DFT results

OFR2 run on Sc6SnTe4S in C2/m finished: electronic density of states near the Fermi level (within about 0.4 eV) = 0.537 states/eV per atom
MACE-MPA-0 (machine-learned potential) run on Rb2CoF6 in Fm-3m, -2.4% [001] uniaxial strain finished: mean atomic volume = 18.2 Å3/atom; vs measured: unstrained Rb2CoF6 (Fm-3m): volume = 16.82 Å³/atom (diffraction)
rVV10 run on C14H24Si2 in C2/m, under an applied pressure of 2 GPa finished: calculated VBM–CBM gap = 4.22 eV
DSH run on CaSbO3 in C2/m finished: calculated minimum vertical band gap = 3.479 eV
optB88-vdW run on HfTa2Ge2 in P4/mbm, +2% [110] uniaxial strain finished: electronic density of states near the Fermi level (within about 0.2 eV) = 0.290 states/eV per atom
MGGAC run on TaMnIr2 in Pmmm (remark: not the ground state) finished: net spin moment = 0.01 μB/atom
r²SCAN run on PdAuSn in F-43m finished: mean atomic volume = 20.9 Å3/atom
r²SCAN run on MgCoNi3O8 in R-3m finished: lowest zone-center optical phonon frequency (negative if imaginary) = 184.9 1/cm
PBEsol run on Al2SiO in I-42d finished: electronic density of states near the Fermi level (within about 0.2 eV) = 0.079 states/eV per atom
LDA run on Mn4ZnGaC2 in P-6m2 (remark: doubtful: it includes the strain energy of another functional's geometry) finished: formation energy from the elements = -0.03 eV per atom
r²SCAN run on HfZrTiRuN4 in P2/m finished: cell parameter a = 5.202 Å, lattice constant b = 3.210 Å, unit-cell parameter c = 5.510 Å, crystallographic density D_x = 9.157 g/cm³, mean NN distance = 2.195 Å, lattice parameter β (conventional cell) = 110.7 degrees
LDA run on VF3Cl in Pm-3m finished: largest local spin magnetic moment μ_spin = 1.598 Bohr magnetons
AM05 run on ordered Cs0.75Na0.25NbO3 in Im-3m (remark: doubtful: it includes the strain energy of another functional's geometry) finished: formation energy from the elements = -2.28 eV per atom
r²SCAN run on Sc2SbTe in Pmmn, in the Sc2SbSe lattice finished: Θ_D (elastic) = 340.7 K
TM run on ordered CuVSe1.5S1.5 in Pm, +1.5% [001] uniaxial strain finished: electronic density of states near the Fermi level (within about 0.2 eV) = 0.578 states/eV per atom
revPBE0 run on ScAgHfS4 in Imma finished: calculated minimum vertical band gap = 2.281 eV
HSE06 run on Cu2CoAl2 in I4/mmm finished: electronic density of states near the Fermi level (within about 0.2 eV) = 0.262 states/eV per atom, electron spin polarization in an energy window around E_F = -19.19 %, largest local spin magnetic moment μ_spin = 2.254 Bohr magnetons
DD-RSH-CAM run on C5H3I2N in Fmm2, +1.5% strain along the [100] axis, no transverse cell relaxation finished: calculated VBM–CBM gap = 5.48 eV
LDA run on WAs2 in C2/m, +2.4% (100) biaxial strain finished: mean atomic volume = 16.9 Å3/atom
HSE06 run on Y3Pt2AuIn3 in P-62m finished: formation energy from the elements = -1.07 eV per atom
PBEsol run on LaYO3 in Imma, +1% (100) biaxial strain finished: effective mass of electrons = 0.67 m₀
rev-vdW-DF2 run on SnS2 in R-3m, under an applied pressure of 4 GPa finished: effective mass of electrons = 0.34 m₀
r²SCAN run on SrAlGeH in P3m1, -1% biaxial strain in the (10-10) plane finished: calculated VBM–CBM gap = 0.96 eV
SCAN run on TiCoBi in F-43m finished: calculated VBM–CBM gap = 1.07 eV